rhombohedral CN₄Nb₂Ti₃ [R3m, no. 160]
functional: PET-OMAD-S (machine-learned potential)
VRH shear modulus G: 152.1 GPa
polycrystalline Young's modulus (Hill): 384.5 GPa
elastic constant C11: 460.6 GPa
elastic constant C12: 139.0 GPa
elastic constant C13: 205.8 GPa
elastic constant C33: 426.4 GPa

trigonal nickel zinc niobium oxide (Ni₃ZnNb₂O₉) [P3c1, no. 158]
functional: r²SCAN
maximum spin magnetic moment on a single atom: 1.670 Bohr magnetons

PtNiSi2 [P4mm]
functional: r²SCAN
remark: doubtful: it includes the strain energy of another functional's geometry
ΔH_f: -0.5 eV/atom

zinc blende CSi, [001], [110] shear strain component = +3.6%
functional: GGA-PBEsol
harmonic mean of the directional hole effective masses: 0.516 m_e
strain energy per atom: 10.21 meV/atom
tangential stress: 8.775 GPa
lab value: unstrained CSi (3C, F-43m): hole mass = 0.45 m_e

cubic CaTiO3 [Pm-3m]
functional: GGA-PBE
frequency of the lowest Γ-point optical mode (negative values denote imaginary frequencies): -149.2 cm⁻¹

tungsten sulfide (WS₂), ultrathin sheet, biaxial strain ε_∥ = +1%
functional: GGA-PBE
ionization potential: 5.7 eV

YGaAl2N4 [Pm]
functional: GGA-PBEsol
ΔH_f: -1.1 eV/atom

L10 AuCu [P4/mmm], -1% biaxial strain in the (001) plane
functional: PET-OMat-S (machine-learned potential)
frequency of the lowest Γ-point optical mode (negative values denote imaginary frequencies): 142.6 cm⁻¹

Zr2CN [R-3m], +1.5% biaxial strain in the (0001) plane
functional: r²SCAN
mean density of states in a window of roughly ±0.2 eV centred on E_F: 0.244 states/eV per atom
Fermi velocity averaged over the Fermi surface: 8.398 10⁵ m/s

trigonal indium gallium nitride (InGaN₂) [P3m1, no. 156], +0.75% equibiaxial strain in (0001)
functional: GFN1-xTB (tight binding)
remark: without LO-TO splitting
highest phonon wavenumber at q = 0 (without LO–TO splitting): 462 cm⁻¹

trigonal scandium gallium aluminum nitride (Sc₆GaAlN₈) [P3m1, no. 156]
functional: MACE-MPA-0 (machine-learned potential)
remark: doubtful
B_0: 157 GPa

wurtzite AlN [P63mc], -0.5% uniaxial strain along [0001]
functional: GGA-PBEsol
average Poisson strain: 0.105 %

tetragonal barium zirconium tin oxide (Ba₂ZrSnO₆) [P4/mmm, no. 123], uniaxial strain ε = -1% along [110]
functional: GGA-PBEsol
theoretical minimum direct band gap: 3.690 eV
lab value: unstrained BaZr0.5Sn0.5O3 (alloy, Pm-3m): band gap = 4.2 eV (UV-vis diffuse reflectance at room temperature)

orthorhombic GeMoSi₇W₃ [Amm2, no. 38]
functional: GGA-PBE
mean density of states in a window of roughly ±0.4 eV centred on E_F: 0.153 states/eV per atom

tetragonal strontium titanium oxide (SrTi₃O₆) [P4/mmm, no. 123]
functional: GGA-PBEsol
unit-cell edge length a: 3.846 Å
c: 7.660 Å
ρ: 4.796 g/cm^3
average nearest-neighbour interatomic distance: 2.061 Å

A15 V3Si [Pm-3n], at 8 GPa
functional: r²SCAN
cell volume per atom: 12 Å^3/atom
lab value: V3Si (Pm-3n) at ambient pressure: volume = 13.30 Å³/atom (diffraction)

tetragonal molybdenum tungsten oxide (MoWO₆) [P4/mmm, no. 123]
functional: r²SCAN
remark: without LO-TO splitting
highest phonon wavenumber at q = 0 (without LO–TO splitting): 1011 cm⁻¹

Hf4CN2 [Cmme], at 5 GPa
functional: r²SCAN
cell volume per atom: 13 Å^3/atom

thenardite (Na2SO4) [Fddd], +3% biaxial strain in the (001) plane
functional: GGA-PBEsol
electron effective mass m*: 0.53 m_e

μ-phase Fe₆Ta₇, under biaxial strain of +1.6% in the (0001) plane, other dimensions fixed
functional: GGA-PBEsol
mean density of states in a window of roughly ±0.4 eV centred on E_F: 1.102 states/eV per atom
spin polarization P close to the Fermi level: -12.72 %
maximum spin magnetic moment on a single atom: 1.232 Bohr magnetons
mean in-plane stress (negative in compression): 8.485 GPa

AgTl [P4/mmm]
functional: r²SCAN
remark: doubtful: it relaxed to a cell whose proportions differ from the given one's by over 8%
frequency of the lowest Γ-point optical mode (negative values denote imaginary frequencies): 76.24 cm⁻¹

rhombohedral BiS₃Sb [R3m, no. 160]
functional: LDA
cell volume per atom: 24 Å^3/atom

trigonal indium gallium sulfide (InGa₃S₄) [P3m1, no. 156]
functional: PET-MAD-S 1.6+D3(BJ) (machine-learned potential)
VRH shear modulus G: 21.65 GPa
polycrystalline Young's modulus (Hill): 54.54 GPa
elastic constant C11: 108.4 GPa
elastic constant C12: 35.06 GPa
elastic constant C13: 12.39 GPa
elastic constant C33: 44.51 GPa

monoclinic GeN₄Si₂ [P2₁/m, no. 11]
functional: PET-MAD-S 1.6 (machine-learned potential)
ΔH_f: -0.9 eV/atom